{"compound": "γ-trisilicon tetranitride", "space_group": "Fd-3m", "experimental value": "band gap = 5.05 eV (γ, spinel, direct)", "method": "DFT (PBE)", "computed direct band gap [eV]": 3.437}
{"compound": "α-Al2O3", "space_group": "R-3c", "system": "-2.4% biaxial strain in the (0001) plane", "experimental value": "unstrained Al2O3 (R-3c): band gap = 9.0 eV", "method": "GW (G0W0 from PBE)", "computed direct band gap [eV]": 9.062}
{"compound": "lanthanum lutetium oxide (LaLuO3)", "space_group": "P3m1", "experimental value": "LaLuO3 (Pnma): optical gap = 5.6 eV (at an unstated temperature, on a single crystal)", "method": "PBE0@PBE", "computed direct band gap [eV]": 6.801}
{"compound": "TiNbNO3", "space_group": "P21", "system": "fixed ZrNbNO3 cell", "method": "DFT-LDA", "computed direct band gap [eV]": 2.077}